First-principles data

When hexagonal diamond Si in P63/mmc (+2.4% uniaxial strain along [1-100]) is calculated with SCAN (remark: without LO-TO splitting), the highest-frequency Γ mode without LO–TO splitting is 521 1/cm. Measurements on unstrained Si (4-layer polytype, P63/mmc) find a highest zone-centre phonon of 516 cm⁻¹ (powder, Raman at room temperature).
We ran MEAM (force field) on FeCoNi2 in R3m, no. 160 (remark: without LO-TO splitting) and found that its highest-frequency Γ mode without LO–TO splitting is 304 1/cm.